At the HSE06 hybrid DFT level, FeDyGe2O7 (space group C2/m) (remark: 4f levels left out) shows a theoretical electronic band gap of 4.2 eV. At the HSE06 hybrid DFT level, Ca5Sb2Te2 (space group Cmce) shows a theoretical electronic band gap of 1.2 eV. At the r2SCAN meta-GGA level, La2CuSi3 (space group Imm2) shows a theoretical electronic band gap of 0.0 eV. At the r2SCAN meta-GGA level, Cu5RuZr6 (space group Cmmm) shows a theoretical electronic band gap of 0.0 eV. At the HSE06 hybrid DFT level, FeCmTeO6 (space group P-31c) shows a theoretical electronic band gap of 3.6 eV. According to r2SCAN meta-GGA, CoLuGe (space group Pnma) has a theoretical electronic band gap of 0.0 eV. At the HSE06 hybrid DFT level, Bi2TbLi3 (space group P-3m1) (remark: 4f levels left out) shows a theoretical electronic band gap of 0.0 eV. At the HSE06 hybrid DFT level, ZrU3K4S8 (space group R-3m) shows a theoretical electronic band gap of 0.0 eV. According to HSE06 hybrid DFT, IrH7F12 (space group C2/m) has a theoretical electronic band gap of 2.0 eV. At the r2SCAN+rVV10 level, CaGeS2 (space group P21/m) shows a theoretical electronic band gap of 1.2 eV. According to r2SCAN+U, CoKCl3 (space group P63/mmc) has a theoretical electronic band gap of 3.0 eV. According to HSE06 hybrid DFT, In2Li2TeSe3 (space group C2) has a theoretical electronic band gap of 2.4 eV. At the r2SCAN meta-GGA level, Zn2AgSc3 (space group P4/mmm) shows a theoretical electronic band gap of 0.0 eV. According to HSE06 hybrid DFT, La2O2Se (space group I4/mmm) has a theoretical electronic band gap of 3.5 eV. According to HSE06 hybrid DFT, NbYN2 (space group P63/mmc) has a theoretical electronic band gap of 0.3 eV. According to HSE06 hybrid DFT, NiRb2As2 (space group Cmcm) has a theoretical electronic band gap of 1.6 eV. At the r2SCAN meta-GGA level, NbVPd4 (space group Pmmm) shows a theoretical electronic band gap of 0.0 eV. At the r2SCAN meta-GGA level, Mg4N2S (space group Cmcm) shows a theoretical electronic band gap of 2.0 eV. At the r2SCAN meta-GGA level, Fe15Ti2Y2 (space group R-3m) shows a theoretical electronic band gap of 0.0 eV. At the HSE06 hybrid DFT level, RbCd(CO3)F (space group P-6c2) shows a theoretical electronic band gap of 5.0 eV. Experimentally, it has a band gap of 5.05 eV (powder, 295 K, UV-vis diffuse reflectance). According to HSE06 hybrid DFT, CeBaLiSe3 (space group Cmcm) has a theoretical electronic band gap of 2.5 eV. According to HSE06 hybrid DFT, Bi6Ca5Sr5 (space group Amm2) has a theoretical electronic band gap of 0.0 eV. According to HSE06 hybrid DFT, SrPtF6 (space group R-3) has a theoretical electronic band gap of 5.0 eV. According to r2SCAN+rVV10, C10H10BrNS (space group P-1) has a theoretical electronic band gap of 2.6 eV.